Task: estimate the GW (G0W0 from LDA) result for Ga2AlP3 [P3m1] (+1% biaxial strain in the (11-20) plane).
Answer: computed band gap 2.20 eV

Q: What does GLLB-SC give for KCuO₂ (potassium cuprate(III)) [Cmcm]?
A: The computed band gap is 2.14 eV.

Task: estimate the PBEsol result for InGa2Al3As2P4 [P1].
Answer: computed band gap 1.29 eV

Task: estimate the revTPSS result for HfTiMoN₃ [I4mm].
Answer: computed band gap 0.00 eV

Task: estimate the PBE result for FeIrNi2 [Fm-3m] (remark: doubtful).
Answer: computed band gap 0.00 eV

Q: What does HSE06@PBE give for Cs2AgYCl6 [Fm-3m] (+4.5% uniaxial strain along [001])?
A: The computed band gap is 5.21 eV.

Q: What does PBE0@PBE give for CdHg₃Br₈ [P4̄2m] (+1% biaxial strain in the (001) plane)?
A: The computed band gap is 3.32 eV.

Measurements on PbS0.5Se0.5 (alloy, Fm-3m) find a band gap of 0.33 eV (300 K).
Task: estimate the HSE06 result for Pb₂SSe [P3m1].
Answer: computed band gap 1.63 eV

Task: estimate the RPBE result for YSc2InN4 [P2/m].
Answer: computed band gap 0.83 eV

Experimentally, WMoS2Se2 (alloy, P63/mmc) has an optical gap of 1.74 eV (nanostructure, UV-Vis absorbance).
Task: estimate the PBE0@PBE result for WMoS₂Se₂ [Cm].
Answer: computed band gap 1.85 eV

Task: estimate the revPBE result for Ni3Pt [Fm-3m].
Answer: computed band gap 0.00 eV

Measurements on HfAl3 (I4/mmm) at ambient pressure find a band gap of 0 eV (metallic, no gap).
Q: What does LAK give for D023 hafnium trialuminide (at 2.5 GPa)?
A: The computed band gap is 0.00 eV.

Task: estimate the PBE+rVV10L result for Zr₂Cr₂WRe [C2/m].
Answer: computed band gap 0.00 eV

Q: What does LDA give for Li₂GaAlO₄ [Pc]?
A: The computed band gap is 4.09 eV.

Task: estimate the HSE06@PBE result for Mg₂HfSiO₆ [R3] (+1.2% uniaxial strain along [0001]).
Answer: computed band gap 6.64 eV

Q: What does mBJ give for Rb3TaO8 [I-42m]?
A: The computed band gap is 5.43 eV.

Experimentally, InAs (wurtzite, P63mc) has a band gap of 0.44 eV (nanostructure, 300 K, polarized photocurrent spectroscopy).
Q: What does HSE06 give for wurtzite indium monoarsenide [P6₃mc]?
A: The computed band gap is 0.52 eV.

Task: estimate the HSE06@PBE result for K₂NaGaP₂ [Ibam] (-1.5% uniaxial strain along [010]).
Answer: computed band gap 2.05 eV

Task: estimate the GFN1-xTB (tight binding) result for GeSnSi₄N₈ [P1] (+2.4% uniaxial strain along [100]).
Answer: computed band gap 2.32 eV

Task: estimate the GW (G0W0 from LDA) result for AlBN₂ [P6̄m2] (at 4 GPa).
Answer: computed band gap 3.26 eV

Q: What does PW91 give for HfZr₂TiO₈ [C222] (+1.2% biaxial strain in the (001) plane)?
A: The computed band gap is 2.94 eV.

When unstrained Ta2O5 (phase not stated) is measured, the band gap is 3.9 eV.
Task: estimate the PBE result for Ta₂O₅ (ditantalum pentoxide) [Cmmm] (+4.5% shear strain between [010] and [100]).
Answer: computed band gap 2.27 eV

Q: What does PBEsol give for Cu3In4 [I4/mmm]?
A: The computed band gap is 0.00 eV.

Q: What does HSE06 give for Na₂V₂O₃S₃ [R3] (on the lattice of Na2Ta2O3S3)?
A: The computed band gap is 0.00 eV.